First-principles data

With r2SCANh, we obtain for orthorhombic YFeO<sub>3</sub> an atomic volume of 11.2 Å³/atom. Measurements on it find a volume of 11.19 Å³/atom (diffraction).
Calculations on ErPdBi (F-43m) with revTPSS yield a formation enthalpy of -0.91 eV/atom.
With DFT-PBE, we obtain for B2 NiAl (Pm-3m) a lattice parameter a of 2.894 angstrom. In experiments on NiAl (Pm-3m), a = 2.881 Å (diffraction).
With DFT-PBE, we obtain for Re<sub>2</sub>Al (I4/mmm, no. 139) an atomic volume of 14.5 Å³/atom.